Simulation summary

| compound | space group | method | volume per atom [Å³/atom] | measured |
|---|---|---|---|---|
| AuPb2 | I4/mcm | DFT-PBE | 27.0 | volume 25.13 Å³/atom (diffraction) |
| Na3YCl6 | R-3 | r2SCAN+rVV10 | 26.4 | Na3YCl6 (P21/c): volume 25.23 Å³/atom (293 K, diffraction) |
| SrAgSn | Pnma, No. 62 | DFT-PBE | 27.8 | - |
| MnV2O7 | R-3, No. 148 | r2SCAN+U | 15.1 | - |
| K2NaInBr6 | P21/c | DFT (r2SCAN) | 31.9 | - |
| RbKSi2H6 | Pm, No. 6 | DFT-PBE | 18.0 | - |
| Ca4Bi2Te | I-42d | r2SCAN+rVV10 | 31.1 | - |
| YCdSn | Pnma, No. 62 | DFT-PBEsol | 24.3 | - |
| Li10MgCd2H16 | R-3m, No. 166 | DFT (r2SCAN) | 9.4 | - |
| tin telluride | Pnma, No. 62 | r2SCAN+rVV10 | 32.2 | SnTe (Fm-3m): volume 31.11 Å³/atom (diffraction) |
| AcTcGe | P4/nmm | r2SCAN+rVV10 | 23.8 | - |
| La2LuO4I | P4/mmm, No. 123 | r2SCAN+rVV10 | 19.2 | - |
| YPd2Sb | Fm-3m, No. 225 | DFT-PBEsol | 18.9 | - |
| Gd3Ni | Cmcm, No. 63 | DFT (r2SCAN) | 27.4 | Gd3Ni (Pnma): volume 26.74 Å³/atom (diffraction) |
| Y3CNF2 | P2/m, No. 10 | DFT (r2SCAN) | 14.7 | - |
| LiTiO(PO4) | Pna21 | DFT (r2SCAN) | 13.2 | LiTiO(PO4) (Pnma): volume 10.67 Å³/atom (diffraction) |
| Tb5Ni2In | I4/mcm | DFT (r2SCAN) | 24.7 | - |
| Ti2CuCd | P4mm | DFT-PBEsol | 16.0 | - |
| HfPd | Pmma | r2SCAN+rVV10 | 17.9 | - |
| PdCdSb | F-43m, No. 216 | DFT-PBE | 22.5 | - |
| tetragonal PbTiO3 | P4mm | r2SCAN+rVV10 | 12.7 | volume 12.66 Å³/atom (90 K, diffraction) |
| ZrRuSb | F-43m | r2SCAN+rVV10 | 20.8 | - |
| strontium sulfate | I-42m, No. 121 | DFT (r2SCAN) | 14.3 | SrSO4 (Pnma): volume 12.83 Å³/atom (diffraction) |
| Ca3IrO | Pm-3m | DFT (r2SCAN) | 19.7 | - |
| Li2SeO4·H2O | P2_1, No. 4 | DFT (r2SCAN) | 11.2 | volume 11.30 Å³/atom (293 K, diffraction) |
| Hf6CCl12 | R-3, No. 148 | r2SCAN+rVV10 | 21.8 | - |
| TlCuWS4 | I-4, No. 82 | r2SCAN+rVV10 | 23.8 | - |
| Hf2NiPt5 | P-62m, No. 189 | DFT (r2SCAN) | 15.6 | - |
| Ba2Br4·H2O | Pmm2, No. 25 | DFT (r2SCAN) | 26.5 | - |
| FeGa2 | Fddd, No. 70 | DFT (r2SCAN) | 13.6 | - |
| CsRbNb2N4 | Pbca, No. 61 | DFT (r2SCAN) | 20.2 | - |
| chalcopyrite copper gallium sulfide | - | r2SCAN+rVV10 | 18.4 | volume 18.75 Å³/atom (diffraction) |